Task: estimate the HSE06@PBE result for GaAl₂P₂As (P3m1).
Answer: calculated band gap 1.83 eV

Task: estimate the PBE+D3 result for SbCl₃ (R3̄).
Answer: calculated band gap 3.32 eV

Task: estimate the PBEsol result for ordered MnSe₀.₅Te₀.₅ (P6̄m2) (+2.4% biaxial strain in the (0001) plane, other dimensions held) (remark: doubtful: the gap is so narrow that the bands may be crossed or inverted).
Answer: calculated band gap 0.03 eV
Experimentally, MnSe0.5Te0.5 (alloy, P63mc) has a band gap of 2.7 eV (film, UV-visible optical transmission).

Task: estimate the HSE06@PBE result for ordered Mg₀.₅Cd₀.₅Se (Fdd2).
Answer: calculated band gap 2.45 eV

Q: What does r2SCAN+rVV10 give for WMoS2Se2 (P-6m2) (+3% biaxial strain in the (0001) plane, other dimensions held) (remark: doubtful: the gap is so narrow that the bands may be crossed or inverted)?
A: The calculated band gap is 0.09 eV.
Experimentally, WMoS2Se2 (alloy, P63/mmc) has an optical gap of 1.74 eV (nanostructure, UV-Vis absorbance).

Task: estimate the GW (G0W0 from LDA) result for rutile HfO₂ (+3% uniaxial strain along [110]).
Answer: calculated band gap 5.76 eV
In experiments on unstrained HfO2 (phase not stated), the band gap is 5.9 eV.

Task: estimate the PBE result for Cr₂AlVSe₆ (R3).
Answer: calculated band gap 0.00 eV

Task: estimate the RPBE result for MnPt (P4/mmm) (+2% biaxial strain in the (001) plane).
Answer: calculated band gap 0.00 eV
When unstrained MnPt (P4/mmm) is measured, the band gap is 0 eV (metallic, no gap).

Q: What does HSE06@PBE give for beta-K₂Hg₃Ge₂S₈ (+3% uniaxial strain along [100])?
A: The calculated band gap is 2.35 eV.
Measurements on unstrained K2Hg3Ge2S8 (monoclinic, C2) find a band gap of 2.7 eV.

Q: What does HSE06@PBE give for In3P2N (Cmc21)?
A: The calculated band gap is 1.04 eV.

Task: estimate the B3LYP result for antifluorite Li₂Te (at 2 GPa).
Answer: calculated band gap 4.29 eV

Q: What does GW (G0W0 from PBE) give for B₂NP (R3m) (+3% biaxial strain in the (0001) plane)?
A: The calculated band gap is 1.63 eV.

Q: What does HSE06@PBE give for scheelite-type CaSeO₄ (on the lattice of CaMoO4)?
A: The calculated band gap is 5.50 eV.

Q: What does LDA give for Re2O4Cl5 (P1)?
A: The calculated band gap is 0.37 eV.

Q: What does HSE06 give for KSn2Cl5 (I4/mcm) (at 4 GPa)?
A: The calculated band gap is 3.62 eV.

Q: What does PBEsol give for HfSnO4 (P-4m2)?
A: The calculated band gap is 1.88 eV.

Q: What does HSE06@PBE give for GeSi3 (C2/m) (at 3 GPa)?
A: The calculated band gap is 1.02 eV.

Task: estimate the HSE06 result for ordered Si₀.₅Sn₀.₅ (P6₃mc).
Answer: calculated band gap 0.78 eV

Task: estimate the GW (G0W0 from PBEsol) result for 3C-SiC (F4̄3m).
Answer: calculated band gap 2.24 eV
In experiments on it, the band gap is 2.3 eV (3C, indirect).

Task: estimate the r2SCAN+rVV10 result for WTe3O12 (Pm) (on the lattice of WMo3O12).
Answer: calculated band gap 0.00 eV

Q: What does HSE06@PBE give for Y2InGaO6 (P-6m2)?
A: The calculated band gap is 3.89 eV.

Q: What does revPBE give for Co3Pt2Ni3 (Pm) (+3% uniaxial strain along [010])?
A: The calculated band gap is 0.00 eV.

Q: What does revPBE give for ScBi₂GaO₆ (R3) (-1.5% uniaxial strain along [0001])?
A: The calculated band gap is 3.05 eV.

Q: What does r2SCAN give for MoSn3S8 (R-3m) (-1.2% biaxial strain in the (0001) plane)?
A: The calculated band gap is 0.00 eV.